{"formula": "Zn₃SnHg₂S₆", "sg": "P1", "xc": "PET-OMAD-S (machine-learned potential)", "average volume per atom [Å^3/atom]": 22.9}
{"formula": "MnFeCo₂Ni₄", "sg": "Pmm2", "case": "-1.5% equibiaxial strain in (001)", "xc": "MACE-MPA-0 (machine-learned potential)", "average volume per atom [Å^3/atom]": 11.2}
{"formula": "AsO2", "sg": "C2/m", "xc": "rev-vdW-DF2", "average volume per atom [Å^3/atom]": 12.5, "experiment": "AsO2 (Pnma): volume 13.63 Å³/atom (diffraction)"}
{"formula": "6H hexagonal perovskite Ba₃SrTa₂O₉", "xc": "hybrid DFT (HSE06)", "average volume per atom [Å^3/atom]": 16.6, "experiment": "volume 16.35 Å³/atom (diffraction)"}
{"formula": "Hf₂Zr₂Se₇Te", "sg": "Cm", "case": "external pressure of 3 GPa", "xc": "rVV10", "average volume per atom [Å^3/atom]": 24.8}
{"formula": "Zn3BeN2O", "sg": "P4/mmm", "xc": "DFT (r2SCAN)", "average volume per atom [Å^3/atom]": 10.1}
{"formula": "Mn₁₄FeSn", "sg": "Amm2", "xc": "SevenNet-0 (machine-learned potential)", "average volume per atom [Å^3/atom]": 11.4}
{"formula": "TaWIrNi₅", "sg": "Amm2", "xc": "SG4", "average volume per atom [Å^3/atom]": 12.3}
{"formula": "tetragonal SrSnO₃", "sg": "I4/mcm", "case": "under uniaxial strain of -3.6% in the [110] direction", "xc": "DFT (PBEsol)", "average volume per atom [Å^3/atom]": 13.0, "experiment": "unstrained SrSnO3 (Pnma): volume 13.13 Å³/atom (diffraction)"}
{"formula": "ordered ScIn₀.₈Ga₀.₂", "sg": "P4/mmm", "xc": "DFT (r2SCAN)", "average volume per atom [Å^3/atom]": 21.6}
{"formula": "NiAuAgIn₂", "sg": "P3m1", "case": "under uniaxial strain of -3% in the [11-20] direction", "xc": "DFT (r2SCAN)", "average volume per atom [Å^3/atom]": 19.0}
{"formula": "Rb₂Ge₂Se₅", "sg": "P2₁/c", "xc": "vdW-DF-C09", "average volume per atom [Å^3/atom]": 33.3}
{"formula": "Al₂Ga₂S₅Se", "sg": "C2", "xc": "DFT (PBEsol)", "average volume per atom [Å^3/atom]": 18.1}
{"formula": "MnPd₂Li", "sg": "Fm-3m", "xc": "DFT (PBEsol)", "average volume per atom [Å^3/atom]": 13.7}
{"formula": "ZnAl₂O₄ spinel", "case": "under uniaxial strain of +0.5% in the [110] direction", "xc": "DFT (PBEsol)", "average volume per atom [Å^3/atom]": 9.5, "experiment": "unstrained ZnAl2O4 (Fd-3m): volume 9.44 Å³/atom (diffraction)"}
{"formula": "YZnPS", "sg": "R-3m", "xc": "r2SCAN+D3(BJ)", "average volume per atom [Å^3/atom]": 21.6}